Calculations on tetragonal SnSe2 (space group I-42d) with DFT (LDA) (remark: doubtful: it relaxed to a cell whose proportions differ from the given one's by over 8%) yield a V/N of 28.3 Å³/atom. In experiments on SnSe2 (P-3m1), the volume is 25.73 Å³/atom (diffraction).
With DFT (PBEsol), we obtain for rhombohedral Zn5Pb (space group R32) (remark: without LO-TO splitting) a maximum zone-center phonon frequency (no LO-TO splitting) of 187 cm^-1.